First-principles data

According to PET-MAD-S 1.6+D3(BJ) (machine-learned potential), W₂MoS₅Se in Cm, #8 has a V/N of 18.3 Å3/atom.
At the PET-OMAD-S (machine-learned potential) level, Na₂S(010) in Pnma, #62 (slab thickness = 8.6 Å) shows a surface energy per unit area of 0.45 J/m2.
At the LDA level, magnesium substituting for gallium (Mg_Ga) in Cu₂InGaO₄ in P-3m1, #164 (1 in every 4 substituted) shows a calculated width of the largest electronic gap close to EF of 0.373 eV and a calculated electronic gap between occupied and empty levels of 0.000 eV.
At the PET-OMAD-S (machine-learned potential) level, MgCdZnTe₃ in P6₃mc, #186 (remark: without LO-TO splitting) shows a highest optical phonon frequency at Γ of 275 cm^-1.
At the LDA level, W₆C₅(110) in C2/m, #12 (slab thickness = 13.1 Å) shows a vacuum work function of 4.61 eV.
According to r2SCAN, indium substituting for mercury (In_Hg) in SrHg in Pm-3m, #221 (1 in every 16 substituted) has a substitutional energy of 0.06 eV.
Measurements on CeSi (Pnma) find a saturation moment per atom of 0.875 μB (orthorhombic FeB-type, single crystal). According to PBE, CeSi in Pnma, #62 has a total magnetic moment per atom of 0.42 μB/atom.
At the HSEsol level, ordered Mg₀.₇₅Zn₀.₂₅O(110) in P4/mmm, #123 (slab thickness = 10.6 Å) shows a conduction band minimum below the vacuum level of 1.73 eV.
According to r2SCAN+D4, the (11-20) surface of CdHgSe2 in P3m1 (8.8 Å film) has a conduction band minimum below the vacuum level of 4.57 eV.
At the PBEsol level, Fe₃WCo₂Ni₂ in Cmm2, #35 shows a total magnetic moment per atom of 0.97 μB/atom.
According to SevenNet-0 (machine-learned potential), ordered In₀.₅Ga₀.₅N in Pm, #6 has a ΔEf of -0.17 eV/atom.
When InAs (F-43m) is measured, the surface energy is 0.43 J/m² (single crystal, (110) face, indentation). According to r2SCAN+rVV10, WZ InAs(10-10) (slab thickness = 11.2 Å) (remark: doubtful: it includes the strain energy of another functional's geometry) has a surface energy per unit area of 0.60 J/m2.
At the PBE+D4 level, the (010) facet of S phase (MgCuAl₂) (slab thickness = 9.2 Å) (remark: doubtful: it includes the strain energy of another functional's geometry) shows a surface energy per unit area of 1.25 J/m2.
At the PBEsol level, ordered PtGe₀.₅Si₀.₅ in Pmn2₁, #31 shows a lattice parameter a of 3.638 angstrom, a cell length b of 5.707 angstrom, a c-axis lattice parameter of 5.983 angstrom, a volumetric mass density of 13.12 g/cm^3, an average nearest-neighbor distance of 2.457 angstrom and a minimum nearest-neighbour distance of 2.419 angstrom.
At the LDA level, a two-dimensional crystal of 3R-MoSSe (thickness of 2 layers) (remark: doubtful) shows a conduction band minimum below the vacuum level of 3.87 eV.
According to LAK, CaCuP in P6₃/mmc, #194 has a mean density of states in a window of roughly ±0.4 eV centred on EF of 0.138 states/eV per atom.